YGaAl2N4 (space group P-42m), on the lattice of InGaAl2N4 / AM05 / electron band mass 0.25 m_0
Al₃Pd₄La (space group R3̄m) / HISS / electronic DOS in a window of about ±0.2 eV centered on the Fermi energy 0.338 states/eV per atom / shear modulus (VRH average) 45.77 GPa / Hill-averaged Young's modulus 120.9 GPa / elastic stiffness constant C11 192.7 GPa / elastic stiffness constant C12 89.47 GPa / elastic stiffness constant C13 75.98 GPa
ZnPd₂V (space group Fmmm) / GGA-PBEsol / magnetic moment per atom 0.0 Bohr magnetons per atom
WMo₂Nb₃B₆ (space group C2) / r²SCAN / density 9.194 g/cc / average nearest-neighbor distance 2.111 Å / a-axis lattice constant 7.028 Å / b lattice parameter 8.596 Å / cell parameter along the c axis 4.490 Å / lattice angle β of the conventional cell 106.7 °
osmium dinitride (OsN₂) (space group Pnnm) / GGA-PBEsol (remark: without LO-TO splitting) / highest phonon wavenumber at q = 0 (without LO–TO splitting) 854 cm⁻¹
TaInTlKSe₄ (space group I222) / HSE / theoretical bandgap 2.5 eV
Nb₂PtS₄Se₂ (space group C2/m) / HSE06+D3(BJ) / theoretical bandgap 0.0 eV
BiScCsH (space group P3m1) / HSE / average volume per atom 35 Å³/atom
SnPb₂STe₂ (space group P3m1), under an applied pressure of 3 GPa / HISS / theoretical smallest direct gap 0.623 eV
Zn₂Cu₃Sr (space group P6/mmm), keeping the SrRh₃Zn₂ lattice / GGA-PBEsol / room-temperature resistivity 9 μΩ cm
Sn₂InAu (space group P4/mmm) / r²SCAN / formation energy per atom 0.1 eV per atom
In5As4Sb (space group I-4) / PET-OMat-S (machine-learned potential) / elastic stiffness constant C44 31.71 GPa / polycrystalline Poisson's ratio ν (Hill average) 0.279 / Vickers hardness predicted by an empirical model 3.569 GPa / aggregate compressional wave velocity VP 3.800 km/s / transverse sound velocity vt of the polycrystalline aggregate 2.104 km/s / Debye temperature from elastic wave velocities 222.2 K
MgCs₂I₂Cl₂ (space group I4/mmm) / EV93 (remark: doubtful) / harmonic mean of the directional hole effective masses 1.277 m_0
LaAlGe (space group I41md) / GGA-PBEsol / formation energy per atom -0.7 eV per atom
AlRu₃Ta₂ (space group P4/mmm) / GGA-PBEsol / average volume per atom 15 Å³/atom
MoW₃ (space group Cmmm) / GGA-PBEsol (remark: without LO-TO splitting) / highest phonon wavenumber at q = 0 (without LO–TO splitting) 245 cm⁻¹
AuLaSe₂ (space group C2/m), (001) in-plane biaxial strain of -3% / GGA-PBEsol / theoretical bandgap 0.7 eV
AsSCl (space group P63mc) / rev-vdW-DF2 / theoretical bandgap 1.4 eV
Al₃In₂As₅ (space group I4̄m2) / GGA-PBEsol / average volume per atom 25 Å³/atom
AlGaBAs₃ (space group P3m1), under an applied pressure of 5 GPa / r2SCAN0 / theoretical smallest direct gap 2.089 eV
Al3GaN2As2 (space group Cmm2) / HSE / theoretical bandgap 0.0 eV
TaHf₃N₄ (space group P4/mmm), keeping the Hf₃ZrN₄ lattice / SCAN / electronic DOS in a window of about ±0.2 eV centered on the Fermi energy 0.291 states/eV per atom
ScPtNiGa (space group P-6m2) / r2SCAN+SOC / average volume per atom 16 Å³/atom
distrontium titanate (Sr₂TiO₄) (space group Pbam) / GGA-PBEsol (remark: without LO-TO splitting) / highest phonon wavenumber at q = 0 (without LO–TO splitting) 657 cm⁻¹ [experiment: Sr2TiO4 (I4/mmm): highest zone-centre phonon = 578 cm⁻¹ (powder, Raman)]
SnTl₂CaSe₄ (space group I4̄2m) / GGA-PBEsol / elastic stiffness constant C44 -1.11 GPa
ZnBa₄O₅ (space group I4) / AK13 / theoretical smallest direct gap 4.010 eV
AgAuICl (space group Cm) / SevenNet-0 (machine-learned potential) / formation energy per atom -0.3 eV per atom
Ga3NP2 (space group I-4m2), -3% uniaxial strain along [001], other dimensions held / LDA / theoretical bandgap 0.4 eV
PdV (space group Pmma) / HSE12 / softest optical mode frequency at q = 0 (negative if unstable) -345.8 cm⁻¹
In₄Al₃P₆Bi (space group Cm) / r2SCAN+D3(BJ)-ATM (remark: doubtful: it includes the strain energy of another functional's geometry) / formation energy per atom -0.4 eV per atom
Hg₃TeS₂ (space group C2), keeping the Cd₃TeS₂ lattice / GGA-PBEsol / theoretical smallest direct gap 0.637 eV
Au₂Pt₃PdHf₂ (space group C222) / r²SCAN / density 18.02 g/cc / average nearest-neighbor distance 2.846 Å / a-axis lattice constant 5.747 Å / b lattice parameter 8.050 Å / cell parameter along the c axis 5.746 Å / mean separation ⟨d⟩ between palladium and its 12 closest neighbors 2.863 Å